Computed values

crystal; symmetry; system; functional; remark; E_vac − E_VBM [eV]; experiment
ordered Cd0.5Zn0.5O(11-20) surface; P3m1, no. 156; 8.4 Å slab; GGA-PBEsol; -; 5.78; -
GaAlO3(100) surface; Pmn2_1, no. 31; 9.2 Å slab; PBE+D3(BJ); doubtful: the cells may differ in a second way, such as a distortion that only some of them made, so their differences needn't come from the stated change; 6.86; -
ordered Hf0.5Zr0.5O2(010) surface; Pc, no. 7; 10.5 Å slab; PBE0@PBE; -; 8.82; -
ZnO(10-10) surface; -; 11.2 Å slab; LDA; -; 6.15; ionisation energy = 7.82 eV ((10-10) face)